Computed values

We ran r2SCAN on SrZn2 [P63/mmc, hexagonal] and found that its 4d-projected local density of states at the Fermi level per eV per strontium atom is 0.74 and its 3d-projected local density of states at the Fermi level per eV per zinc atom is 0.007.
When Sc4CoIn3 [P4/mmm] is calculated with r2SCAN, the real permittivity ε′ at 633 nm is 4.8 and the imaginary part of the dielectric function at 633 nm is 17.
We ran r²SCAN+rVV10 on YNiTe2 [P2/m, monoclinic] and found that its number of 4d electrons per yttrium atom in filled states is 2.1, its number of 3d electrons per nickel atom in filled states is 8.9, its mean energy of the filled nickel 3d states measured from the Fermi level is -1.59 eV, its number of 5s electrons per tellurium atom in filled states is 1.7, its mean energy of the filled tellurium 5s states measured from the Fermi level is -11.55 eV and its number of 5p electrons per tellurium atom in filled states is 4.5.
We ran r2SCAN on CeAg2Ge2 [I4/mmm] and found that its 5d-projected local density of states at the Fermi level per eV per cerium atom is 0.40, its 4f-projected local density of states at the Fermi level per eV per cerium atom is 0.37, its 4d-projected local density of states at the Fermi level per eV per silver atom is 0.042, its 4s-projected local density of states at the Fermi level per eV per germanium atom is 0.018 and its 4p-projected local density of states at the Fermi level per eV per germanium atom is 0.21.
We ran r2SCAN on Cu8Al2Si [C2/m] and found that its density of states at the Fermi level is 0.25 per eV per atom.
We ran r2SCAN on NiRhAs [P4/nmm, tetragonal] and found that its electric field gradient Vzz at Ni is 1.29 ×10²¹ V/m², its Ni quadrupolar asymmetry parameter ηQ is 0.00, its magnitude of the Ni quadrupole coupling constant is 5.07 MHz, its max. NQR freq. (Ni) is 2.54 MHz, its electric field gradient Vzz at Rh is -0.62 ×10²¹ V/m² and its Rh quadrupolar asymmetry parameter ηQ is 0.00.
When K4FeP2S8 [P-1, triclinic] is calculated with r²SCAN+rVV10, the effective valence band density of states (300 K) is 4.2e+20 per cm³, the energy separation to the next valence band of the same spin is 0.02 eV and the separation of the valence-band edges of the two spin channels is 0.66 eV.
Measurements on LaScO3 (Pnma) find a refractive index of 2.11 (film, ellipsometry at 400 nm) and a refractive index of 2.15 (film, ellipsometry at 400 nm). When LaScO3 [R-3c, rhombohedral] is calculated with r²SCAN shifted to the HSE06 gap, the refractive index at 589 nm (E ⊥ c) is 2.13 and the nc(589 nm) is 2.04.
When Y3SiTe2 [C2/c, monoclinic] is calculated with r²SCAN+rVV10, the Fermi-level density of states g(EF) in the presence of SOC is 0.31 per eV per atom.
We ran r2SCAN on YRuSb [Pnma, orthorhombic] and found that its perceptual lightness L* is 72, its CIE a* is -1, its CIELAB b* is 2 and its C* (CIELAB color) is 2.
When LaYAl2 [Amm2, orthorhombic] is calculated with r2SCAN, the Al–Al nearest-neighbor distance is 2.65 Å, the NN Y–Al separation is 3.21 Å and the NN La–Al separation is 3.24 Å.
We ran r2SCAN on MgMn6Ge6 [Immm, orthorhombic] and found that its mean atoms-in-molecules (AIM) charge on Mg is 1.63 e, its mean atoms-in-molecules (AIM) charge on Mn is 0.36 e and its mean atoms-in-molecules (AIM) charge on Ge is -0.63 e.